Simulation summary

DFT-PBEsol predicts that zinc-blende gallium monophosphide (space group No. 216) has a mean κ_lat (T = 300 K) of 100.7 W/mK and an average lattice thermal conductivity of the isotopically pure crystal at 300 K of 112.7 W/mK. In the lab, GaP (F-43m) shows a thermal conductivity of 110 W/(m K) (298 K, undoped). MACE-MPA-0 (machine-learned potential) predicts that B2 ScPt (space group Pm-3m) has an enthalpy of formation of -1.23 eV/atom. When it is measured, the formation enthalpy is -209.6 kJ/mol. DFT-PBEsol gives HfAu2Zn (space group Fm-3m) an enthalpy of formation of -0.47 eV/atom. PET-OMat-S+D3(BJ) (machine-learned potential) predicts that MgO (space group Fm-3m) has a K_0 of 157 GPa. Experiment gives it a bulk modulus of 162 GPa (300 K). DFT (r2SCAN) predicts that TiGe (space group P63/mmc) (remark: doubtful) has a ⟨v_F⟩ of 2.903 10⁵ m/s. AM05 predicts that NbHfCN (space group No. 123) has a density of states within about 0.2 eV of the Fermi energy of 0.348 states/eV per atom and a ⟨v_F⟩ of 8.054 10⁵ m/s. MACE-MPA-0+D3(BJ) (machine-learned potential) predicts that cubic CsCdCl3 (space group Pm-3m) has an average volume per atom of 29.3 Å³ per atom. As measured, it has a volume of 28.12 Å³/atom (diffraction). DFT-PBEsol predicts that AlBAs2 (space group No. 115) has a minimum optical phonon frequency ω_min at the Γ point (imaginary modes negative) of 115.8 1/cm, a mean κ_lat (T = 300 K) of 78.62 W/mK, a lattice thermal conductivity perpendicular to the c axis at 300 K of 85.55 W/mK, a c-axis phonon thermal conductivity κ_ph at T = 300 K of 64.77 W/mK and an average lattice thermal conductivity of the isotopically pure crystal at 300 K of 79.76 W/mK. MEAM (force field) gives fcc calcium metal (space group No. 225) an average volume per atom of 43.4 Å³ per atom. In the lab, Ca (Fm-3m) shows a volume of 43.63 Å³/atom (299 K, diffraction). DFT (r2SCAN) gives rock-salt hafnium(III) nitride (space group No. 225) (under biaxial strain of +2.4% in the (110) plane) a density of states within about 0.2 eV of the Fermi energy of 0.299 states/eV per atom, a ⟨v_F⟩ of 10.87 10⁵ m/s, an intraband plasma frequency ω_p (isotropic average) of 9.014 eV, a direction-averaged resistivity scaling figure of merit (ρ_0λ) of 6.982 10⁻¹⁶ Ω m², an elastic strain energy of 21.25 meV per atom and a mean in-plane stress σ_∥ (positive = tensile) of 11.81 GPa. In the lab, HfN (Fm-3m) shows a plasma energy of 8.01 eV (film, 295 K, Drude-Lorentz fit to published optical spectra). DFT (LDA) gives zinc-blende ZnS (under biaxial strain of -1.5% in the (001) plane) a directionally averaged hole effective mass (harmonic mean) of 0.348 mₑ and an elastic strain energy of 3.116 meV per atom. In the lab, unstrained ZnS (zincblende, F-43m) shows a hole mass of 0.59 m_e (300 K). DFT-PBEsol predicts that C54 titanium disilicide (space group No. 70) (under biaxial strain of +2% in the (001) plane) has a density of states within about 0.2 eV of the Fermi energy of 0.361 states/eV per atom, an intraband plasma frequency ω_p (isotropic average) of 4.999 eV, a direction-averaged resistivity scaling figure of merit (ρ_0λ) of 12.88 10⁻¹⁶ Ω m², an elastic strain energy of 11.52 meV per atom and a mean in-plane stress σ_∥ (positive = tensile) of 6.408 GPa. Measurements on unstrained TiSi2 (Fddd) find a plasma energy of 4.2 eV (optical). DFT (r2SCAN) gives wurtzite zinc monoxide (space group No. 186) an average electron effective mass of 0.19 mₑ. Experiment gives it an electron mass of 0.27 m_e (hexagonal, 300 K). DFT (r2SCAN) predicts that cubic perovskite potassium trifluoromagnesate has a calculated minimum direct band gap of 8.577 eV. DFT-PBEsol predicts that TiSi2C3 (space group I-4m2) has an enthalpy of formation of -0.11 eV/atom. DFT (r2SCAN) gives AuCuIn2 (space group No. 164) a direction-averaged resistivity scaling figure of merit (ρ_0λ) of 8.584 10⁻¹⁶ Ω m², a ρλ perpendicular to the c-axis of 8.575 10⁻¹⁶ Ω m², an out-of-plane (c-axis) ρλ product of 8.601 10⁻¹⁶ Ω m² and a ν_H of 0.402.